We ran PET-OMAD-S (machine-learned potential) on Ag1 Li1 Na1 Ta1 Te4 (#16) (remark: without LO-TO splitting) and found that its top zone-centre optical mode is 360 1/cm. We ran PBEsol on CoPdNi3 (Imm2) and found that its volume is 11.3 Å^3/atom. We ran PBEsol+DMFT on I7 Nb3 Te1 (#156) (uniaxially strained by -1.6% along [11-20]) and found that its theoretical bandgap energy is 0.27 eV. When Cs3TlF6 (I4/mmm) is calculated with vdW-DF-cx (remark: doubtful: it includes the strain energy of another functional's geometry), the ΔE_f is -2.66 eV atom⁻¹. We ran LDA on Br6 Cs2 K1 Y1 (#225) and found that its theoretical bandgap energy is 3.92 eV. We ran r²SCAN on Au2 Se2 Si1 Te2 Zn1 (#5) and found that its harmonic average of the effective mass of holes over crystal directions is 1.064 mₑ, its Voigt–Reuss–Hill shear modulus is 16.05 GPa, its Hill Young's modulus E_H is 42.31 GPa, its Poisson's ratio (Voigt–Reuss–Hill average) is 0.318 and its longitudinal wave speed c_L in a polycrystal is 2.917 km s⁻¹. We ran HSE06 on Au3 Br1 Cl2 Te6 (#1) and found that its ΔE_f is -0.25 eV atom⁻¹. When B2 CoGa (Pm-3m) (at 20 GPa) is calculated with HISS, the volume is 10.4 Å^3/atom. In the lab, CoGa (Pm-3m) at ambient pressure shows a volume of 11.92 Å³/atom (diffraction). We ran SevenNet-l3i5 (machine-learned potential) on Mo5 Nb1 Ta4 (#123) and found that its bulk elastic modulus is 229 GPa. When Fe1 Pt4 Rh1 (#38) (keeping the FeRhNi₄ lattice) is calculated with mBEEF, the magnetic moment per atom is 0.69 μB per atom. When H1 S1 Sc1 Se1 (#36) (+3% equibiaxial strain in (010), other strain components zero) is calculated with r2SCAN+rVV10, the total energy per atom referenced to zero strain is 13.30 meV/atom and the average in-plane stress (σ_xx + σ_yy)/2 (tensile > 0) is 3.140 GPa. We ran HSE06 on Ta6IrRh (Pm-3) and found that its ΔE_f is -0.52 eV atom⁻¹. We ran HSE06+D3(BJ) on ZnTe (P-3m1) and found that its theoretical lowest direct band-gap energy E_dir is 1.781 eV. Experiment gives ZnTe (F-43m) a band gap of 2.26 eV (298 K). When Ge1 Mn3 (#194) (at a pressure of 12 GPa) is calculated with PBEsol+DMFT, the theoretical bandgap energy is 0.00 eV. Experiment gives Ge1 Mn3 (phase not stated) at ambient pressure a band gap of 0 eV (a metal, no gap). When B1 Cl1 H5 N1 (#36) is calculated with LDA, the theoretical bandgap energy is 5.28 eV. When Pb1 Pd1 S4 (#10) is calculated with LDA, the ΔE_f is -0.37 eV atom⁻¹. When As1 Au5 Ni1 (#123) is calculated with optB88-vdW, the theoretical bandgap energy is 0.00 eV. When AlInSi2O6 (P312) is calculated with LMBJ, the electron effective mass is 0.56 mₑ. When UNiGa5 (P4/mmm) is calculated with r²SCAN (remark: not the ground state; doubtful), the magnetic moment per atom is 0.33 μB per atom. When C4Cl3CoO4Pb (R3) is calculated with rVV10 (remark: doubtful), the harmonic average of the effective mass of holes over crystal directions is 6.691 mₑ. When Cd3 Se2 Sn2 Te3 (#44) is calculated with PET-OMAD-S (machine-learned potential) (remark: without LO-TO splitting), the top zone-centre optical mode is 140 1/cm. When Cs2RbZn12As9 (Cmmm) is calculated with PBEsol, the volume is 22.3 Å^3/atom. When double perovskite Ba₂ZnUO₆ is calculated with PBEsol, the cell parameter a is 8.347 Å, the mass density is 7.700 g/cc and the average nearest-neighbor distance is 2.250 Å. In the lab, Ba2ZnUO6 (Fm-3m) shows a = 8.397 Å (experimental value quoted from Galasso). We ran MS2 on Ni1 P2 Si1 (#115) (biaxial ε_∥ = +0.5%, (001) plane) and found that its theoretical bandgap energy is 0.00 eV. When S3 Se1 W2 (#8) is calculated with r2SCAN+rVV10 (remark: doubtful), the electron effective mass is 0.53 mₑ. When GeBr4 (I-42m) (at 6 GPa) is calculated with LDA, the theoretical bandgap energy is 2.12 eV. We ran WC on Ag1 Au2 In2 Pt1 (#160) (at a pressure of 3 GPa) and found that its near-Fermi-level density of states (DOS, window half-width ≈ 0.2 eV) is 0.383 states/eV per atom. We ran PET-OMAD-S+D3(BJ) (machine-learned potential) on Ca2 Cl6 Pb1 (#162) (P-31m-type order, 67% pairs of dissimilar atoms) and found that its volume is 26.8 Å^3/atom. When Cd1 S2 Se3 Zn4 (#160) (biaxial ε_∥ = -1.2%, (0001) plane) is calculated with HSE06, the volume is 22.6 Å^3/atom. We ran r²SCAN on Al1 Ga1 O2 Zr12 (#148) (biaxial ε_∥ = +0.5%, (0001) plane) and found that its theoretical bandgap energy is 0.00 eV. We ran MACE-MPA-0 (machine-learned potential) on Ru2 V1 Zn1 (#225) and found that its Voigt–Reuss–Hill shear modulus is 91.36 GPa, its Hill Young's modulus E_H is 242.1 GPa, its C11 is 338.6 GPa, its C12 is 177.0 GPa, its C44 is 99.18 GPa and its Poisson's ratio (Voigt–Reuss–Hill average) is 0.325. When C1 Cl2 Lu2 (#166) is calculated with PBEsol+D3(BJ), the electron effective mass is 0.42 mₑ.